Crystal	Space group	Theory	Remark	Result	observed
orthorhombic titanium vanadium oxide (TiVO<sub>4</sub>)	C222<sub>1</sub>	HSE06 hybrid DFT	-	largest site-resolved magnetic moment 0.76 μ_B; magnetization 0.17 T; lowest energy among non-FM spin configurations, referenced to FM 7 meV per magnetic atom	-
VCu3Si8P12	P1	r2SCAN meta-GGA	-	largest site-resolved magnetic moment 2.13 μ_B; magnetization 0.00 T; lowest energy among non-FM spin configurations, referenced to FM -58 meV per magnetic atom	-
orthorhombic lanthanum nickel oxide (La<sub>4</sub>Ni<sub>3</sub>O<sub>10</sub>)	Cmce	r2SCAN meta-GGA	the magnetic order is undecided	largest site-resolved magnetic moment 1.30 μ_B; magnetization 0.23 T; magnitude of the spin polarisation P at the Fermi energy 100 %; lowest energy among non-FM spin configurations, referenced to FM 0.0 meV per magnetic atom	-
orthorhombic Tb-Fe-Co compound Tb<sub>2</sub>FeCo<sub>2</sub>	Immm	r2SCAN meta-GGA	4f moments left out	largest site-resolved magnetic moment 2.76 μ_B; magnetization 0.00 T; magnitude of the spin polarisation P at the Fermi energy 0.00 %; lowest energy among non-FM spin configurations, referenced to FM -44 meV per magnetic atom	-
Rh2MnSb	I4/mmm	r2SCAN meta-GGA	-	largest site-resolved magnetic moment 3.97 μ_B; magnetization 0.85 T; magnitude of the spin polarisation P at the Fermi energy 5 %; lowest energy among non-FM spin configurations, referenced to FM 16 meV per magnetic atom	-
rhombohedral iron platinum scandium oxide (FePt<sub>15</sub>Sc<sub>16</sub>O<sub>56</sub>)	R-3m	r2SCAN meta-GGA	-	largest site-resolved magnetic moment 1.76 μ_B; magnetization 0.02 T	-
orthorhombic barium bismuth oxide (Ba<sub>5</sub>Bi<sub>3</sub>O<sub>11</sub>)	Amm2	r2SCAN meta-GGA	-	largest site-resolved magnetic moment 0.16 μ_B; magnetization 0.00 T; magnitude of the spin polarisation P at the Fermi energy 0.00 %; lowest energy among non-FM spin configurations, referenced to FM -7 meV per magnetic atom	-
CdMn16Cr7O32	P1	HSE06 hybrid DFT	the magnetic order is undecided	largest site-resolved magnetic moment 4.07 μ_B; magnetization 0.08 T; lowest energy among non-FM spin configurations, referenced to FM -38 meV per magnetic atom	-
perovskite-type BRh<sub>3</sub>Tm	-	r2SCAN meta-GGA	4f moments left out; the magnetic order is undecided	largest site-resolved magnetic moment 0.16 μ_B; magnetization 0.07 T; magnitude of the spin polarisation P at the Fermi energy 6 %; lowest energy among non-FM spin configurations, referenced to FM 2 meV per magnetic atom	saturation moment per atom = 1.16 μB (polycrystal, magnetization at 2 K in 120 kOe)
triclinic strontium niobium tungsten oxide (Sr<sub>24</sub>NbW<sub>7</sub>O<sub>48</sub>)	P-1	r²SCANh	the magnetic order is undecided	largest site-resolved magnetic moment 0.25 μ_B; magnetization 0.01 T	-
Mo16FeNi31	Fmm2	r2SCAN meta-GGA	the magnetic order is undecided	largest site-resolved magnetic moment 2.40 μ_B; magnetization 0.00 T; magnitude of the spin polarisation P at the Fermi energy 0.00 %; lowest energy among non-FM spin configurations, referenced to FM -2 meV per magnetic atom	-
tetragonal gadolinium vanadium nitride (Gd<sub>3</sub>V<sub>2</sub>N<sub>6</sub>)	I4/mmm	r2SCAN meta-GGA	the magnetic order is undecided	largest site-resolved magnetic moment 6.90 μ_B; magnetization 0.00 T; magnitude of the spin polarisation P at the Fermi energy 0.00 %; lowest energy among non-FM spin configurations, referenced to FM -5 meV per magnetic atom	-
cubic C<sub>3</sub>K<sub>5</sub>N<sub>6</sub>	Im-3m	r2SCAN meta-GGA	the magnetic order is undecided	largest site-resolved magnetic moment 0.07 μ_B; magnetization 0.05 T; magnitude of the spin polarisation P at the Fermi energy 100 %	-
cubic gadolinium thallium oxide (Gd<sub>3</sub>TlO)	Pm-3m	r2SCAN meta-GGA	-	largest site-resolved magnetic moment 7.04 μ_B; magnetization 0.00 T; magnitude of the spin polarisation P at the Fermi energy 0.00 %; lowest energy among non-FM spin configurations, referenced to FM -25 meV per magnetic atom	-
NaV8O14	Pmc21	r2SCAN meta-GGA	the magnetic order is undecided	largest site-resolved magnetic moment 1.02 μ_B; magnetization 0.25 T; magnitude of the spin polarisation P at the Fermi energy 93 %; lowest energy among non-FM spin configurations, referenced to FM -36 meV per magnetic atom	-
Eu2RuH6	Fm-3m	r2SCAN meta-GGA	-	largest site-resolved magnetic moment 6.74 μ_B; magnetization 1.57 T; lowest energy among non-FM spin configurations, referenced to FM 16 meV per magnetic atom	-
orthorhombic gallium vanadium molybdenum oxide (Ga<sub>7</sub>VMo<sub>8</sub>O<sub>32</sub>)	Fmm2	r²SCAN+U	the magnetic order is undecided	largest site-resolved magnetic moment 1.42 μ_B; magnetization 0.09 T; lowest energy among non-FM spin configurations, referenced to FM -8 meV per magnetic atom	-
cubic gadolinium indium oxide (Gd<sub>3</sub>In<sub>5</sub>O<sub>12</sub>)	Ia-3d	r2SCAN meta-GGA	the magnetic order is undecided	largest site-resolved magnetic moment 6.91 μ_B; magnetization 0.87 T; lowest energy among non-FM spin configurations, referenced to FM 0.0 meV per magnetic atom	-
triclinic lanthanum chromium niobium oxide (La<sub>7</sub>CrNb<sub>24</sub>O<sub>72</sub>)	P1	r2SCAN meta-GGA	the magnetic order is undecided	largest site-resolved magnetic moment 2.32 μ_B; magnetization 0.02 T	-
pyrochlore O<sub>7</sub>V<sub>2</sub>Y<sub>2</sub>	-	r²SCAN+U	-	largest site-resolved magnetic moment 0.85 μ_B; magnetization 0.19 T; lowest energy among non-FM spin configurations, referenced to FM 6 meV per magnetic atom	-
Gd3Cu3Sb4	I-43d	r2SCAN meta-GGA	the magnetic order is undecided	largest site-resolved magnetic moment 7.06 μ_B; magnetization 0.37 T; lowest energy among non-FM spin configurations, referenced to FM -8 meV per magnetic atom	-
K2NiF4-type Ba<sub>2</sub>O<sub>4</sub>Ru	I4/mmm	r2SCAN meta-GGA	the magnetic order is undecided	largest site-resolved magnetic moment 1.14 μ_B; magnetization 0.22 T; magnitude of the spin polarisation P at the Fermi energy 92 %; lowest energy among non-FM spin configurations, referenced to FM 2 meV per magnetic atom	-
Cu6MnWSe8	P-4m2	r²SCAN+rVV10	-	largest site-resolved magnetic moment 3.51 μ_B; magnetization 0.10 T; magnitude of the spin polarisation P at the Fermi energy 100 %; lowest energy among non-FM spin configurations, referenced to FM 31 meV per magnetic atom	-
hexagonal gadolinium scandium oxide (GdScO<sub>3</sub>)	P6<sub>3</sub>cm	r2SCAN meta-GGA	the magnetic order is undecided	largest site-resolved magnetic moment 6.86 μ_B; magnetization 0.40 T; lowest energy among non-FM spin configurations, referenced to FM -4 meV per magnetic atom	-
tetragonal manganese nitride (Mn<sub>4</sub>N<sub>3</sub>)	P4/mmm	r2SCAN meta-GGA	-	largest site-resolved magnetic moment 3.39 μ_B; magnetization 0.09 T; magnitude of the spin polarisation P at the Fermi energy 25 %; lowest energy among non-FM spin configurations, referenced to FM -213 meV per magnetic atom	-
triclinic strontium manganese oxide (Sr<sub>16</sub>Mn<sub>8</sub>O<sub>29</sub>)	P1	r²SCAN+U	-	largest site-resolved magnetic moment 3.19 μ_B; magnetization 0.00 T; lowest energy among non-FM spin configurations, referenced to FM -27 meV per magnetic atom	-
triclinic BCo<sub>8</sub>F<sub>4</sub>O<sub>16</sub>P<sub>3</sub>	P1	r²SCAN+U	-	largest site-resolved magnetic moment 2.90 μ_B; magnetization 0.00 T; lowest energy among non-FM spin configurations, referenced to FM -19 meV per magnetic atom	-
tetragonal yttrium zirconium vanadium oxide (Y<sub>8</sub>ZrV<sub>7</sub>O<sub>32</sub>)	I-4	B3LYP	the magnetic order is undecided	largest site-resolved magnetic moment 0.15 μ_B; magnetization 0.02 T	-
tetragonal cobalt aluminum silicide (Co<sub>4</sub>Al<sub>3</sub>Si)	P4/mmm	r2SCAN meta-GGA	-	largest site-resolved magnetic moment 0.73 μ_B; magnetization 0.21 T; magnitude of the spin polarisation P at the Fermi energy 54 %; lowest energy among non-FM spin configurations, referenced to FM 7 meV per magnetic atom	-
orthorhombic gadolinium cobalt silicide (GdCoSi)	Pnma	r2SCAN meta-GGA	-	largest site-resolved magnetic moment 7.06 μ_B; magnetization 0.00 T; magnitude of the spin polarisation P at the Fermi energy 0.00 %	-
triclinic Cl<sub>48</sub>Cs<sub>8</sub>K<sub>8</sub>Pb<sub>15</sub>Pd	P1	r²SCAN+rVV10	the magnetic order is undecided	largest site-resolved magnetic moment 1.22 μ_B; magnetization 0.01 T; lowest energy among non-FM spin configurations, referenced to FM 0.0 meV per magnetic atom	-
tetragonal Mn<sub>2</sub>O<sub>6</sub>Te	P4<sub>2</sub>/mnm	r²SCAN+U	-	largest site-resolved magnetic moment 3.42 μ_B; magnetization 0.00 T; lowest energy among non-FM spin configurations, referenced to FM -24 meV per magnetic atom	-